PBE gives Gd₅Si₃ (P6₃/mcm) a spin contribution to the Gd magnetic moment of 7.16 μ_B.
rVV10 gives cubic gadolinium(III) oxide a spin contribution to the Gd magnetic moment of 6.79 μ_B.
revPBE gives GdRh (Pm-3m) a spin contribution to the Gd magnetic moment of 6.97 μ_B and a spin contribution to the Rh magnetic moment of 0.09 μ_B.
rVV10 gives GdB₆ (gadolinium hexaboride) (Pm-3m) a spin contribution to the Gd magnetic moment of 6.76 μ_B. Measurements on it find an ordered moment of 6.9 μB (for Gd, by neutron diffraction).